{"formula": "Co3SiGe2", "sg": "P-3m1", "xc": "r2SCAN meta-GGA", "DOS near EF (about ±0.2 eV) [states/eV per atom]": 0.206, "spin polarization ratio near the Fermi energy [%]": 33.38, "max. atomic spin moment ms [μB]": 0.977}
{"formula": "Pt2ZrGe3", "sg": "I4/mmm", "xc": "PET-OMat-S (machine-learned potential)", "remark": "without LO-TO splitting", "highest optical phonon frequency at Γ [1/cm]": 297}
{"formula": "Cu4SrGe3", "sg": "P4/mmm", "xc": "HSE06 hybrid DFT", "bulk modulus K [GPa]": 83}
{"formula": "Ni6Ru4Co3Fe", "sg": "Pm", "xc": "SevenNet-l3i5 (machine-learned potential)", "formation energy per atom [eV/atom]": 0.09}
{"formula": "NbFeGe2", "sg": "Pmmn", "case": "90° spiral magnetic order", "xc": "rev-vdW-DF2", "max. atomic spin moment ms [μB]": 2.159, "total energy with respect to the ferromagnetically initialised state [meV per Fe atom]": 103.6}
{"formula": "RhPdBaGe2", "sg": "F222", "case": "under 0.5 GPa pressure", "xc": "DFT (PBEsol)", "DOS near EF (about ±0.4 eV) [states/eV per atom]": 0.596}
{"formula": "Ca3GeO", "sg": "Imma", "xc": "r2SCAN meta-GGA", "calculated Eg^dir [eV]": 0.386, "experimental value": "band gap = 0.8 eV (powder, diffuse reflectance)"}
{"formula": "Mg2BeSeTe2", "sg": "Imm2", "case": "-1.2% (010) biaxial strain", "xc": "HSE06 hybrid DFT", "absorption edge at α = 10 μm⁻¹ [eV]": 4.330, "589 nm reflectivity [%]": 17.46, "refractive index at 589 nm": 2.436, "imaginary part of the refractive index at 589 nm": 0.000, "refractive index at 193 nm": 2.467, "imaginary part of the refractive index at 193 nm": 2.481}
{"formula": "CaCrF6", "sg": "R-3", "xc": "DFT (PBEsol)", "net magnetization [μ_B/atom]": 0.25}
{"formula": "Ta5WSi8", "sg": "Amm2", "xc": "PET-OMAD-S (machine-learned potential)", "volume [A^3/atom]": 14.8}
{"formula": "PdAu3Ga6", "sg": "P3m1", "xc": "MACE-MPA-0 (machine-learned potential)", "formation energy per atom [eV/atom]": -0.28}
{"formula": "In4Cu2Co", "sg": "R-3m", "xc": "HSE06 hybrid DFT", "net magnetization [μ_B/atom]": 0.23}
{"formula": "GeSi5", "sg": "P3m1", "case": "uniaxial [11-20] strain of +1.2%", "xc": "PET-MAD-S 1.6 (machine-learned potential)", "volume [A^3/atom]": 20.7}
{"formula": "FeCo2Rh", "sg": "Pnma", "xc": "HSE06 hybrid DFT", "remark": "doubtful: it relaxed to a cell whose proportions differ from the given one's by over 8%", "volume [A^3/atom]": 12.9}
{"formula": "NiCo8", "sg": "I4/mmm", "xc": "r2SCAN meta-GGA", "bulk modulus K [GPa]": 206}
{"formula": "wurtzite InN", "case": "applied [11-20]–[1-100] shear of +4.5%", "xc": "r2SCAN+D3(BJ)", "energy relative to the unstrained structure [meV atom⁻¹]": 5.466, "shear stress [GPa]": 2.508}
{"formula": "InGaPAs", "sg": "Pmm2", "case": "under 0.5 GPa pressure", "xc": "B1WC", "calculated Eg^dir [eV]": 1.141}
{"formula": "LiNi8", "sg": "I4/mmm", "xc": "r2SCAN meta-GGA", "transverse wave speed cT in a polycrystalline solid [km/s]": 3.288, "elastic Debye temperature θD [K]": 497.2}
{"formula": "O", "sg": "C2/m", "case": "under 1.5 GPa pressure", "xc": "RS-DDH", "calculated E_gap [eV]": 2.43}
{"formula": "Pd2Fe3Co2", "sg": "Imm2", "xc": "HSE06 hybrid DFT", "net magnetization [μ_B/atom]": 1.99}
{"formula": "BaCaPb", "sg": "Pnma", "case": "at 2 GPa", "xc": "BLYP", "calculated E_gap [eV]": 0.24}
{"formula": "AgCoTi4", "sg": "P4/mmm", "xc": "DFT (PBEsol)", "volume [A^3/atom]": 15.2}
{"formula": "CrRbF3", "sg": "C2/m", "xc": "HSE06 hybrid DFT", "ρ_calc [g cm⁻³]": 3.457, "⟨dNN⟩ [Å]": 2.125, "unit cell dimension a [Å]": 10.78, "unit-cell edge length b [Å]": 6.003, "c [Å]": 5.857, "conventional-cell β [°]": 99.49}
{"formula": "double perovskite MoZnBa2O6", "xc": "DFT (PBEsol)", "volume [A^3/atom]": 13.1}